Relaxed structures from a DFT study of Ni on Cd's site in CdTe (F-43m)

They can include metastable forms and reference structures, such as a clean host or a free molecule. Learned potentials proposed many of the starting structures, and made any amorphous part.

A periodic cell (Cd26NiTe27, net moment 2 μB), relaxed in r2SCAN+rVV10:
54
Lattice="9.7754 0 -9.7754 0 9.7754 -9.7754 9.7754 9.7754 0" pbc="T T T"
Cd 13.006 13 -19.518
Cd 16.338 16.347 -19.538
Te 18.067 18.061 -18.084
Te 11.317 11.249 -18.005
Te 14.669 14.67 -17.934
Cd 9.761 6.582 -16.34
Cd 13.032 9.802 -16.29
Cd 9.803 12.999 -16.317
Cd 16.296 13.06 -16.289
Cd 13.047 16.299 -16.281
Te 11.409 8.136 -14.66
Te 8.15 11.392 -14.662
Te 14.667 11.415 -14.659
Te 11.396 14.666 -14.66
Te 17.939 14.671 -14.665
Te 14.663 17.946 -14.663
Cd 13.027 6.505 -13.027
Cd 9.782 9.775 -13.027
Cd 16.298 9.789 -13.029
Cd 19.524 12.99 -13
Cd 13.038 13.058 -13.028
Cd 9.795 16.343 -12.99
Cd 16.282 16.297 -13.042
Te 11.395 4.854 -11.397
Te 8.144 8.134 -11.406
Te 14.656 8.132 -11.411
Te 4.886 11.394 -11.397
Te 11.406 11.402 -11.406
Te 8.148 14.658 -11.405
Te 14.658 14.671 -11.385
Te 18.013 11.226 -11.313
Te 11.244 18.061 -11.258
Ni 9.785 0.079 -9.766
Cd 9.776 6.518 -9.775
Cd 3.208 6.582 -9.784
Cd 6.523 9.775 -9.768
Cd 13.029 9.772 -9.78
Cd 9.776 13.038 -9.773
Cd 16.326 12.989 -9.803
Te 8.152 4.854 -8.156
Te 14.659 11.393 -8.154
Te 4.889 8.139 -8.139
Te 11.405 8.133 -8.145
Te 8.144 11.402 -8.143
Te 11.4 14.662 -8.147
Cd 6.569 -0.002 -6.569
Cd 3.259 3.267 -6.518
Cd 6.524 6.507 -6.523
Cd 9.77 9.772 -6.519
Te 4.887 4.877 -4.888
Te 8.141 8.13 -4.892
Te 11.398 11.394 -4.892
Cd 6.518 3.263 -3.255
Cd 3.208 0 -3.206

A periodic cell (Cd26NiTe27, charge +2), relaxed in r2SCAN+rVV10:
54
Lattice="9.7754 0 -9.7754 0 9.7754 -9.7754 9.7754 9.7754 0" pbc="T T T"
Te 18.102 18.132 -18.108
Te 11.274 11.132 -18.047
Te 14.677 14.666 -17.939
Cd 9.785 6.608 -16.324
Cd 13.052 9.792 -16.27
Cd 9.808 12.973 -16.288
Cd 13.042 16.285 -16.287
Te 14.669 11.422 -14.655
Te 17.945 14.661 -14.671
Te 14.665 17.918 -14.661
Te 11.422 8.135 -14.64
Te 8.157 11.381 -14.64
Te 11.392 14.668 -14.646
Cd 9.779 9.755 -13.004
Cd 13.027 13.055 -13.016
Cd 16.29 16.281 -13.035
Te 11.376 4.792 -11.375
Te 8.148 8.103 -11.402
Te 14.632 8.125 -11.423
Te 4.908 11.378 -11.394
Te 11.399 11.399 -11.408
Te 8.158 14.692 -11.395
Te 14.657 14.663 -11.377
Te 18.046 11.108 -11.283
Te 11.215 18.133 -11.226
Ni 9.78 0.055 -9.77
Cd 9.777 6.498 -9.775
Cd 3.222 6.609 -9.763
Cd 16.33 6.61 -9.778
Cd 6.547 9.756 -9.773
Cd 12.996 9.752 -9.791
Cd 9.762 13.028 -9.788
Cd 16.31 12.954 -9.791
Cd 3.257 12.967 -9.745
Te 8.176 4.792 -8.174
Te 8.14 11.4 -8.152
Te 14.632 11.371 -8.166
Te 11.375 14.684 -8.175
Te 4.908 8.139 -8.13
Te 11.402 8.102 -8.149
Cd 9.76 9.753 -6.558
Cd 6.54 0.042 -6.538
Cd 6.539 6.455 -6.548
Cd 6.53 13.054 -6.526
Cd 13.012 13.069 -6.541
Te 4.88 4.862 -4.898
Te 8.126 8.123 -4.923
Te 11.385 11.373 -4.922
Cd 6.497 9.758 -3.284
Cd 3.234 0.041 -3.24
Cd 6.528 3.3 -3.245
Cd 3.234 6.454 -3.234
Cd 9.776 6.611 -3.226
Cd 9.758 12.956 -3.244

A periodic cell (Cd26NiTe27, charge +2, net moment 2 μB), relaxed in r2SCAN+rVV10:
54
Lattice="9.7754 0 -9.7754 0 9.7754 -9.7754 9.7754 9.7754 0" pbc="T T T"
Te 11.22 11.228 -18.108
Te 18.028 18.066 -18.027
Te 14.66 14.649 -17.935
Cd 9.777 6.566 -16.307
Cd 12.99 9.813 -16.332
Cd 16.289 13.052 -16.287
Cd 13.037 16.295 -16.291
Te 11.408 8.149 -14.662
Te 14.664 11.388 -14.663
Te 11.392 14.648 -14.668
Te 17.933 14.651 -14.66
Te 14.663 17.913 -14.664
Te 8.154 11.394 -14.65
Cd 6.516 6.521 -13.034
Cd 13.04 6.527 -13.035
Cd 9.78 9.779 -13.012
Cd 16.334 9.807 -12.992
Cd 13.04 13.051 -13.037
Te 11.403 4.869 -11.404
Te 8.144 8.127 -11.406
Te 14.663 8.147 -11.406
Te 4.902 11.395 -11.394
Te 11.406 11.405 -11.407
Te 8.155 14.67 -11.395
Te 14.665 14.652 -11.392
Te 11.303 18.067 -11.295
Te 18.094 11.24 -11.23
Cd 6.546 3.232 -9.772
Cd 13.001 3.23 -9.772
Cd 9.774 6.521 -9.775
Cd 3.243 6.565 -9.769
Cd 16.314 6.564 -9.773
Cd 6.54 9.779 -9.767
Cd 13.01 9.776 -9.78
Cd 9.776 13.039 -9.772
Ni 9.767 19.463 -9.783
Te 14.648 11.39 -8.157
Te 11.396 14.67 -8.153
Te 8.145 4.869 -8.146
Te 11.402 8.125 -8.145
Te 4.888 8.15 -8.139
Te 8.145 11.404 -8.141
Cd 6.52 0.043 -6.517
Cd 9.778 3.229 -6.549
Cd 3.258 3.287 -6.521
Cd 6.515 6.528 -6.509
Cd 9.772 9.776 -6.531
Te 4.887 4.879 -4.888
Te 8.145 8.144 -4.883
Te 11.397 11.393 -4.9
Cd 3.262 0.044 -3.255
Cd 6.522 3.289 -3.252
Cd 0.002 3.232 -3.228
Cd 9.785 6.562 -3.235

A periodic cell (Cd26NiTe27, charge -2), relaxed in r2SCAN+rVV10:
54
Lattice="9.7754 0 -9.7754 0 9.7754 -9.7754 9.7754 9.7754 0" pbc="T T T"
Cd 16.354 16.365 -19.454
Cd 12.911 12.925 -19.443
Te 11.157 11.166 -18.135
Te 18.067 18.079 -18.069
Te 14.64 14.629 -17.949
Cd 12.931 9.894 -16.384
Cd 9.859 12.939 -16.386
Cd 19.46 16.369 -16.351
Cd 16.355 19.484 -16.352
Cd 16.264 13.059 -16.261
Cd 13.05 16.266 -16.279
Te 11.4 8.143 -14.688
Te 8.132 11.403 -14.675
Te 14.661 11.355 -14.663
Te 11.376 14.638 -14.677
Te 14.65 17.917 -14.653
Te 17.944 14.636 -14.642
Cd 13.057 13.051 -13.06
Cd 13.018 6.541 -13.014
Cd 9.772 9.779 -13.049
Cd 6.52 13.042 -13.012
Cd 16.281 16.271 -13.046
Cd 9.88 16.366 -12.955
Cd 16.381 9.887 -12.933
Cd 19.447 12.927 -12.915
Cd 12.946 19.469 -12.94
Te 11.401 4.85 -11.404
Te 8.137 8.135 -11.401
Te 14.686 8.141 -11.397
Te 4.856 11.403 -11.402
Te 11.403 11.406 -11.404
Te 14.67 14.643 -11.383
Te 8.143 14.689 -11.399
Te 18.124 11.175 -11.166
Te 11.218 18.089 -11.211
Cd 16.383 12.945 -9.857
Cd 12.963 16.37 -9.864
Cd 9.772 6.49 -9.77
Cd 6.487 9.785 -9.767
Cd 13.05 9.78 -9.768
Cd 9.771 13.068 -9.764
Ni 9.742 19.464 -9.751
Te 8.132 4.858 -8.134
Te 4.85 8.144 -8.141
Te 11.4 8.133 -8.137
Te 8.139 11.402 -8.135
Te 14.674 11.404 -8.133
Te 11.402 14.689 -8.139
Cd 3.245 3.267 -6.512
Cd 6.529 6.555 -6.52
Cd 9.773 9.781 -6.48
Te 4.886 4.893 -4.883
Te 11.405 11.403 -4.854
Te 8.149 8.141 -4.843

A periodic cell (Cd26NiTe27, charge -1, net moment 1 μB), relaxed in r2SCAN+rVV10:
54
Lattice="9.7754 0 -9.7754 0 9.7754 -9.7754 9.7754 9.7754 0" pbc="T T T"
Cd 12.96 12.982 -19.474
Cd 16.347 16.345 -19.501
Te 11.248 11.235 -18.063
Te 18.083 18.032 -18.079
Te 14.655 14.661 -17.932
Cd 9.837 12.984 -16.353
Cd 16.372 19.513 -16.369
Cd 12.974 9.85 -16.34
Cd 16.274 13.054 -16.272
Cd 13.05 16.296 -16.268
Cd 19.506 16.349 -16.337
Te 11.409 8.137 -14.674
Te 8.15 11.396 -14.678
Te 14.661 11.381 -14.655
Te 11.39 14.655 -14.663
Te 17.927 14.665 -14.656
Te 14.657 17.963 -14.657
Cd 13.03 6.524 -13.022
Cd 9.781 9.776 -13.041
Cd 16.35 9.839 -12.974
Cd 6.516 13.023 -13.028
Cd 19.483 12.987 -12.967
Cd 13.049 13.052 -13.04
Cd 9.826 16.342 -12.972
Cd 16.268 16.298 -13.043
Cd 12.95 19.519 -12.943
Te 11.403 4.861 -11.403
Te 8.141 8.138 -11.404
Te 14.678 8.136 -11.405
Te 4.865 11.4 -11.389
Te 11.405 11.402 -11.405
Te 8.14 14.655 -11.405
Te 14.655 14.666 -11.382
Te 18.06 11.247 -11.259
Te 11.237 18.035 -11.233
Ni 9.766 0.012 -9.775
Cd 9.774 6.506 -9.772
Cd 6.507 9.778 -9.764
Cd 13.042 9.773 -9.778
Cd 16.351 12.986 -9.835
Cd 9.776 13.05 -9.766
Cd 12.976 16.355 -9.801
Te 14.677 11.394 -8.153
Te 8.142 4.862 -8.144
Te 4.872 8.142 -8.132
Te 11.404 8.135 -8.141
Te 8.14 11.402 -8.135
Te 11.409 14.656 -8.13
Cd 6.525 6.526 -6.517
Cd 9.768 9.772 -6.499
Cd 13.037 13.021 -6.51
Te 4.887 4.879 -4.885
Te 8.143 8.131 -4.864
Te 11.393 11.397 -4.866

A periodic cell (Cd26NiTe27, charge +1, net moment 3 μB), relaxed in r2SCAN+rVV10:
54
Lattice="9.7754 0 -9.7754 0 9.7754 -9.7754 9.7754 9.7754 0" pbc="T T T"
Te 11.225 11.236 -18.105
Te 18.018 18.063 -18.018
Te 14.657 14.653 -17.935
Cd 9.778 6.562 -16.307
Cd 12.993 9.814 -16.331
Cd 9.781 13.002 -16.327
Cd 16.29 13.051 -16.287
Te 11.411 8.152 -14.664
Te 8.155 11.398 -14.651
Te 14.664 11.393 -14.662
Te 11.394 14.653 -14.669
Te 17.934 14.656 -14.657
Te 14.663 17.915 -14.663
Cd 9.777 3.228 -12.999
Cd 6.518 6.521 -13.031
Cd 9.782 9.775 -13.016
Cd 16.334 9.808 -12.991
Cd 13.039 13.051 -13.034
Te 11.403 4.876 -11.405
Te 8.145 8.136 -11.405
Te 14.664 8.15 -11.41
Te 4.899 11.397 -11.394
Te 11.408 11.406 -11.408
Te 8.156 14.67 -11.395
Te 14.668 14.656 -11.39
Te 11.311 18.064 -11.305
Te 18.095 11.244 -11.229
Cd 6.552 3.229 -9.77
Cd 12.998 3.228 -9.773
Cd 9.776 6.524 -9.774
Cd 3.242 6.561 -9.768
Cd 16.312 6.559 -9.774
Cd 6.534 9.775 -9.767
Cd 13.017 9.772 -9.782
Cd 9.775 13.026 -9.775
Ni 9.769 19.455 -9.78
Te 14.649 11.395 -8.156
Te 11.393 14.668 -8.156
Te 8.147 4.876 -8.145
Te 11.404 8.134 -8.145
Te 4.886 8.152 -8.138
Te 8.142 11.406 -8.142
Cd 6.521 0.04 -6.517
Cd 3.254 3.281 -6.52
Cd 6.513 6.523 -6.509
Cd 13.036 6.52 -6.516
Cd 9.768 9.773 -6.532
Te 4.887 4.877 -4.888
Te 8.142 8.149 -4.883
Te 11.394 11.395 -4.9
Cd 3.258 0.04 -3.254
Cd 6.522 3.283 -3.251
Cd 3.265 6.522 -3.262
Cd 9.782 6.56 -3.237

A periodic cell (Cd63NiTe64, charge +1, net moment 3 μB), relaxed in r2SCAN+rVV10:
128
Lattice="-13.0339 0 13.0339 0 13.0339 13.0339 -13.0339 13.0339 0" pbc="T T T"
Cd -3.247 0.027 3.247
Cd -13.04 9.837 3.222
Cd -6.524 3.268 3.254
Cd -9.784 6.534 3.252
Te -4.887 4.879 4.886
Te -8.149 8.145 4.886
Te -11.404 11.419 4.879
Te -14.652 14.66 4.889
Cd -6.518 0.003 6.516
Cd -9.781 3.268 6.511
Cd -3.254 3.269 6.523
Cd -6.518 6.522 6.516
Cd -16.289 9.781 6.521
Cd -9.775 9.784 6.514
Cd -13.028 13.034 6.53
Te -8.148 4.879 8.148
Te -11.406 8.146 8.144
Te -4.886 8.143 8.149
Te -8.144 11.41 8.143
Te -17.919 14.656 8.148
Te -11.4 14.665 8.149
Te -14.661 11.401 8.151
Te -14.656 17.93 8.151
Cd -9.787 0.028 9.787
Cd -13.042 3.208 9.831
Cd -6.511 3.269 9.78
Cd -16.288 6.516 9.78
Cd -9.776 6.521 9.774
Cd -3.25 6.535 9.783
Cd -19.548 9.781 9.78
Cd -13.033 9.778 9.78
Cd -6.515 9.784 9.774
Cd -16.288 13.035 9.781
Cd -9.778 13.035 9.778
Cd -13.034 16.294 9.779
Te -11.409 4.877 11.409
Te -14.661 8.143 11.407
Te -8.145 8.144 11.406
Te -17.917 11.401 11.407
Te -11.406 11.402 11.406
Te -4.879 11.417 11.404
Te -21.178 14.66 11.416
Te -14.662 14.66 11.406
Te -8.149 14.664 11.401
Te -17.917 17.93 11.411
Te -11.404 17.924 11.403
Te -14.651 21.204 11.415
Cd -16.237 3.208 13.028
Cd -9.832 3.208 13.04
Cd -13.034 6.523 13.034
Cd -6.522 6.521 13.045
Cd -22.846 9.836 13.031
Cd -16.288 9.778 13.035
Cd -9.78 9.778 13.033
Cd -3.223 9.834 13.039
Cd -19.538 13.034 13.04
Cd -13.035 13.035 13.033
Cd -6.53 13.033 13.028
Cd -16.29 16.294 13.034
Cd -9.78 16.294 13.033
Cd -13.034 19.552 13.034
Ni -13.032 25.975 13.035
Te -24.615 14.499 14.487
Te -14.566 24.595 14.561
Te -14.658 4.877 14.659
Te -17.923 8.145 14.662
Te -11.405 8.142 14.662
Te -21.188 11.419 14.665
Te -14.662 11.401 14.663
Te -8.15 11.4 14.662
Te -17.919 14.665 14.668
Te -11.408 14.66 14.66
Te -4.889 14.66 14.652
Te -21.216 17.884 14.653
Te -14.665 17.924 14.664
Te -8.153 17.928 14.657
Te -17.896 21.207 14.656
Te -11.415 21.203 14.654
Cd -13.026 3.208 16.236
Cd -22.871 13.067 16.231
Cd -16.292 6.521 16.292
Cd -9.779 6.517 16.288
Cd -19.553 9.784 16.294
Cd -13.035 9.778 16.288
Cd -6.52 9.782 16.29
Cd -16.29 13.035 16.29
Cd -9.782 13.035 16.286
Cd -19.554 16.296 16.29
Cd -13.036 16.294 16.288
Cd -16.289 19.561 16.291
Te -14.661 8.145 17.923
Te -17.924 11.409 17.925
Te -11.406 11.401 17.919
Te -21.214 14.658 17.887
Te -14.667 14.664 17.919
Te -8.15 14.657 17.919
Te -24.447 17.885 17.886
Te -17.921 17.922 17.92
Te -11.413 17.928 17.917
Te -21.18 21.175 17.921
Te -14.655 21.209 17.897
Te -17.904 24.438 17.905
Cd -9.777 9.782 19.548
Cd -13.04 13.033 19.539
Cd -22.811 16.297 19.549
Cd -26.057 19.554 19.546
Cd -16.293 9.784 19.554
Cd -19.551 13.055 19.55
Cd -16.29 16.296 19.553
Cd -19.55 19.554 19.551
Cd -13.045 19.555 19.555
Te -14.663 11.417 21.191
Te -17.889 14.656 21.213
Te -11.416 14.66 21.18
Te -21.181 17.923 21.182
Te -14.654 17.886 21.215
Te -24.444 21.206 21.204
Te -17.92 21.175 21.183
Te -21.196 24.438 21.198
Cd -13.024 9.835 22.845
Cd -19.548 16.296 22.813
Cd -22.81 19.562 22.814
Cd -16.232 13.065 22.87
Te -17.887 17.886 24.45
Te -21.205 21.21 24.449
Te -24.538 24.594 24.538
Te -14.488 14.495 24.616
Cd -19.548 19.554 26.058

A periodic cell (Cd63NiTe64, net moment 2 μB), relaxed in r2SCAN+rVV10:
128
Lattice="-13.0339 0 13.0339 0 13.0339 13.0339 -13.0339 13.0339 0" pbc="T T T"
Cd -3.249 6.496 3.248
Cd -13.044 9.85 3.193
Cd -6.514 9.764 3.259
Te -4.888 4.882 4.885
Te -8.146 8.136 4.887
Te -11.399 11.402 4.893
Te -14.662 14.66 4.886
Cd -3.258 3.257 6.516
Cd -6.517 6.51 6.516
Cd -16.291 9.785 6.505
Cd -9.776 9.764 6.518
Cd -3.259 9.764 6.514
Cd -13.029 13.036 6.518
Cd -6.515 13.032 6.518
Te -8.147 4.881 8.147
Te -4.889 8.136 8.145
Te -14.659 11.404 8.148
Te -8.146 11.399 8.145
Te -17.923 14.658 8.146
Te -11.4 14.667 8.148
Te -14.659 17.922 8.143
Te -11.406 8.134 8.151
Cd -6.518 3.257 9.778
Cd -9.784 6.496 9.784
Cd -19.564 9.784 9.778
Cd -13.034 9.771 9.776
Cd -6.52 9.764 9.774
Cd -16.292 13.033 9.776
Cd -9.775 13.031 9.774
Cd -3.267 13.031 9.765
Cd -13.032 16.296 9.777
Cd -16.29 19.55 9.777
Te -11.414 4.856 11.415
Te -14.662 8.14 11.406
Te -8.151 8.134 11.405
Te -17.921 11.404 11.409
Te -11.404 11.401 11.404
Te -4.893 11.399 11.398
Te -21.182 14.662 11.41
Te -14.662 14.664 11.405
Te -8.148 14.665 11.4
Te -17.924 17.923 11.409
Te -11.403 17.93 11.402
Te -14.662 21.185 11.403
Ni -13.03 0.135 13.037
Cd -13.034 6.507 13.034
Cd -16.292 9.771 13.034
Cd -9.776 9.771 13.033
Cd -3.194 9.844 13.039
Cd -22.875 9.851 13.027
Cd -19.549 13.035 13.04
Cd -13.034 13.033 13.033
Cd -6.519 13.033 13.027
Cd -16.29 16.296 13.036
Cd -9.778 16.295 13.03
Cd -19.542 19.561 13.044
Cd -13.033 19.559 13.033
Cd -22.843 16.243 13.063
Te -14.495 24.601 14.489
Te -24.504 14.512 14.598
Te -17.888 21.22 14.642
Te -14.653 4.855 14.653
Te -17.917 8.134 14.662
Te -11.405 8.14 14.662
Te -21.173 11.402 14.671
Te -14.663 11.401 14.663
Te -8.147 11.403 14.659
Te -17.919 14.668 14.668
Te -11.407 14.664 14.661
Te -4.889 14.66 14.657
Te -21.193 17.913 14.656
Te -14.664 17.931 14.662
Te -8.147 17.924 14.657
Te -11.406 21.188 14.662
Cd -16.226 26.058 16.221
Cd -13.034 9.771 16.292
Cd -6.504 9.784 16.29
Cd -22.796 13.039 16.306
Cd -16.294 13.031 16.293
Cd -9.778 13.033 16.29
Cd -26.041 16.242 16.26
Cd -19.546 16.306 16.292
Cd -13.037 16.296 16.288
Cd -6.518 16.293 16.288
Cd -22.805 19.553 16.297
Cd -16.287 19.575 16.288
Cd -9.78 19.553 16.287
Te -14.662 8.134 17.916
Te -17.922 11.398 17.922
Te -11.406 11.401 17.92
Te -21.173 14.68 17.929
Te -14.666 14.665 17.919
Te -8.147 14.659 17.919
Te -24.446 17.913 17.909
Te -17.915 17.939 17.918
Te -11.411 17.924 17.921
Te -21.178 21.193 17.922
Te -14.642 21.221 17.89
Te -17.89 24.464 17.889
Cd -13.039 13.032 19.549
Cd -16.29 16.303 19.548
Cd -9.778 16.293 19.548
Cd -13.044 19.56 19.543
Cd -19.552 26.06 19.549
Cd -22.81 16.306 19.556
Cd -26.058 19.56 19.559
Cd -19.55 19.561 19.551
Cd -22.809 22.817 19.563
Te -14.667 11.396 21.174
Te -17.923 14.673 21.177
Te -11.407 14.66 21.178
Te -21.183 17.939 21.186
Te -14.653 17.912 21.195
Te -24.456 21.218 21.212
Te -17.922 21.194 21.181
Te -21.211 24.465 21.212
Cd -13.059 16.238 22.844
Cd -19.552 16.303 22.811
Cd -22.811 19.575 22.815
Cd -16.296 19.552 22.806
Cd -26.057 22.878 22.872
Cd -22.877 26.061 22.877
Te -17.907 17.912 24.448
Te -14.594 14.504 24.506
Te -21.212 21.221 24.462
Te -24.611 24.602 24.606
Cd -16.255 16.238 26.04
Cd -19.558 19.56 26.058

A periodic cell (Cd63NiTe64, charge -1, net moment 1 μB), relaxed in r2SCAN+rVV10:
128
Lattice="-13.0339 0 13.0339 0 13.0339 13.0339 -13.0339 13.0339 0" pbc="T T T"
Te -4.886 4.88 4.886
Te -8.144 8.142 4.889
Te -11.401 11.403 4.87
Te -14.657 14.663 4.862
Cd -6.515 6.511 6.517
Cd -9.781 9.783 6.506
Cd -13.032 13.035 6.491
Cd -16.283 16.274 6.502
Te -8.146 4.88 8.147
Te -11.402 8.143 8.146
Te -4.886 8.14 8.147
Te -14.661 11.409 8.139
Te -8.143 11.402 8.145
Te -17.928 14.663 8.145
Te -11.405 14.661 8.14
Te -14.663 17.915 8.139
Cd -9.783 6.502 9.783
Cd -13.039 9.773 9.771
Cd -6.504 9.782 9.783
Cd -16.298 13.031 9.772
Cd -9.772 13.037 9.772
Cd -19.57 16.275 9.789
Cd -13.03 16.294 9.774
Cd -16.286 19.549 9.78
Te -11.407 4.866 11.407
Te -14.664 8.143 11.406
Te -8.145 8.142 11.402
Te -17.93 11.408 11.408
Te -11.404 11.402 11.403
Te -4.867 11.402 11.402
Te -21.211 14.661 11.416
Te -14.665 14.66 11.404
Te -8.14 14.661 11.405
Te -17.928 17.915 11.405
Te -11.404 17.923 11.409
Te -14.666 21.184 11.4
Ni -13.007 0.051 13.003
Cd -13.036 6.496 13.035
Cd -16.299 9.773 13.033
Cd -9.771 9.773 13.038
Cd -19.578 13.033 13.038
Cd -13.034 13.032 13.035
Cd -6.49 13.034 13.031
Cd -16.294 16.293 13.039
Cd -9.77 16.293 13.034
Cd -19.55 19.55 13.046
Cd -13.032 19.573 13.036
Cd -22.891 16.224 13.102
Cd -16.215 22.878 13.075
Te -14.48 24.596 14.483
Te -24.59 14.511 14.558
Te -17.899 21.203 14.649
Te -14.664 4.87 14.662
Te -17.924 8.143 14.668
Te -11.406 8.142 14.663
Te -21.198 11.403 14.669
Te -14.664 11.401 14.666
Te -8.138 11.408 14.661
Te -17.928 14.661 14.665
Te -11.402 14.66 14.666
Te -4.862 14.662 14.656
Te -21.201 17.905 14.657
Te -14.659 17.923 14.665
Te -8.137 17.918 14.665
Te -11.397 21.186 14.671
Cd -22.863 13.088 16.239
Cd -26.012 16.244 16.232
Cd -13.074 22.879 16.22
Cd -16.196 26.025 16.195
Cd -16.284 6.504 16.283
Cd -19.56 9.785 16.287
Cd -13.031 9.772 16.3
Cd -16.296 13.036 16.298
Cd -9.77 13.03 16.299
Cd -19.559 16.297 16.298
Cd -13.034 16.292 16.299
Cd -6.5 16.275 16.281
Cd -22.805 19.551 16.3
Cd -16.29 19.563 16.293
Cd -9.777 19.551 16.289
Cd -19.534 22.817 16.297
Te -14.666 8.14 17.924
Te -17.922 11.402 17.927
Te -11.406 11.407 17.931
Te -21.192 14.659 17.915
Te -14.662 14.661 17.93
Te -8.141 14.661 17.927
Te -24.442 17.914 17.911
Te -17.922 17.93 17.924
Te -11.402 17.918 17.93
Te -21.178 21.194 17.925
Te -14.65 21.206 17.903
Te -17.89 24.47 17.889
Cd -22.807 16.3 19.547
Cd -16.3 22.819 19.536
Cd -16.282 9.782 19.563
Cd -19.55 13.046 19.552
Cd -13.036 13.032 19.58
Cd -16.296 16.296 19.56
Cd -9.786 16.274 19.568
Cd -26.057 19.552 19.552
Cd -19.554 19.558 19.555
Cd -13.045 19.553 19.551
Cd -22.806 22.818 19.572
Cd -19.552 26.051 19.554
Te -14.663 11.398 21.199
Te -17.911 14.658 21.194
Te -11.412 14.661 21.211
Te -21.182 17.927 21.186
Te -14.656 17.908 21.201
Te -24.447 21.192 21.195
Te -17.926 21.195 21.18
Te -21.213 24.469 21.215
Cd -19.544 16.298 22.808
Cd -22.808 19.564 22.815
Cd -16.301 19.551 22.806
Cd -19.572 22.818 22.809
Cd -16.235 13.083 22.861
Cd -13.1 16.226 22.886
Cd -26.019 22.862 22.87
Cd -22.908 26.016 22.91
Te -17.913 17.916 24.444
Te -21.196 21.198 24.453
Te -14.557 14.515 24.585
Te -24.6 24.542 24.602
Cd -16.233 16.244 26.009
Cd -22.87 22.869 26.03
Cd -19.553 19.556 26.058

A periodic cell (Cd26NiTe27, charge +2), relaxed in HSE06 with forces of up to 0.13 eV/Å left:
54
Lattice="9.7754 0 -9.7754 0 9.7754 -9.7754 9.7754 9.7754 0" pbc="T T T"
Te 18.086 18.152 -18.087
Te 11.308 11.12 -18.005
Te 14.68 14.671 -17.94
Cd 9.795 6.599 -16.325
Cd 9.792 12.984 -16.283
Cd 13.038 16.289 -16.288
Te 14.668 11.432 -14.657
Te 17.95 14.662 -14.67
Te 14.666 17.914 -14.661
Te 11.418 8.126 -14.635
Te 8.157 11.375 -14.639
Te 11.388 14.668 -14.647
Cd 9.782 9.756 -13.002
Cd 13.024 13.056 -13.013
Cd 16.294 16.282 -13.034
Te 11.386 4.797 -11.382
Te 8.149 8.105 -11.4
Te 14.629 8.12 -11.42
Te 4.909 11.378 -11.397
Te 11.396 11.4 -11.405
Te 8.152 14.681 -11.402
Te 14.655 14.667 -11.375
Te 18.013 11.092 -11.32
Te 11.23 18.149 -11.25
Ni 9.781 0.086 -9.772
Cd 9.776 6.495 -9.776
Cd 3.219 6.601 -9.757
Cd 16.332 6.603 -9.786
Cd 6.547 9.759 -9.771
Cd 12.996 9.756 -9.79
Cd 3.257 12.974 -9.751
Cd 9.766 13.035 -9.785
Cd 16.306 12.96 -9.786
Te 8.166 4.798 -8.169
Te 11.4 8.104 -8.153
Te 8.146 11.4 -8.155
Te 14.631 11.372 -8.161
Te 11.384 14.676 -8.164
Te 4.91 8.132 -8.135
Cd 9.761 9.755 -6.558
Cd 6.521 0.055 -6.521
Cd 6.527 6.459 -6.54
Cd 3.3 9.762 -6.469
Cd 6.535 13.056 -6.527
Cd 13.016 13.063 -6.536
Te 4.879 4.852 -4.897
Te 8.13 8.117 -4.928
Te 11.387 11.37 -4.92
Cd 3.252 0.055 -3.258
Cd 6.524 3.293 -3.251
Cd 6.473 9.734 -3.307
Cd 9.772 12.967 -3.252
Cd 3.241 6.458 -3.243
Cd 9.763 6.601 -3.228

A periodic cell (Cd26NiTe27, charge +2, net moment 2 μB), relaxed in HSE06:
54
Lattice="9.7754 0 -9.7754 0 9.7754 -9.7754 9.7754 9.7754 0" pbc="T T T"
Te 18.042 18.067 -18.047
Te 11.371 11.253 -17.95
Te 14.679 14.665 -17.941
Cd 9.76 6.595 -16.341
Cd 9.816 12.987 -16.293
Cd 16.306 13.071 -16.297
Cd 13.05 16.297 -16.277
Te 8.149 11.373 -14.654
Te 14.665 11.412 -14.66
Te 17.947 14.664 -14.674
Te 14.665 17.922 -14.662
Te 11.411 8.114 -14.643
Te 11.387 14.666 -14.647
Cd 9.776 9.771 -13.023
Cd 6.522 13.042 -13.028
Cd 13.029 13.071 -13.02
Cd 16.281 16.291 -13.046
Te 11.393 4.802 -11.395
Te 8.15 8.103 -11.401
Te 14.639 8.108 -11.415
Te 17.956 11.236 -11.375
Te 4.895 11.374 -11.403
Te 11.397 11.389 -11.403
Te 8.141 14.663 -11.412
Te 14.652 14.664 -11.378
Te 11.278 18.067 -11.286
Ni 9.778 0.123 -9.773
Cd 9.775 6.484 -9.776
Cd 3.208 6.595 -9.79
Cd 16.34 6.595 -9.758
Cd 6.527 9.772 -9.776
Cd 13.018 9.769 -9.782
Cd 16.305 12.972 -9.815
Cd 9.77 13.059 -9.781
Cd 3.254 12.984 -9.731
Te 8.155 4.802 -8.158
Te 11.399 8.1 -8.153
Te 8.147 11.389 -8.154
Te 14.649 11.367 -8.154
Te 4.904 8.115 -8.139
Te 11.4 14.659 -8.149
Cd 6.545 0.003 -6.545
Cd 6.531 6.466 -6.543
Cd 3.287 9.761 -6.485
Cd 9.769 9.769 -6.534
Cd 13.019 13.037 -6.532
Te 4.881 4.848 -4.894
Te 8.136 8.108 -4.916
Te 11.396 11.367 -4.904
Cd 6.489 9.749 -3.289
Cd 3.229 0.003 -3.233
Cd 3.236 6.465 -3.241
Cd 9.793 6.596 -3.214
Cd 9.739 12.974 -3.249
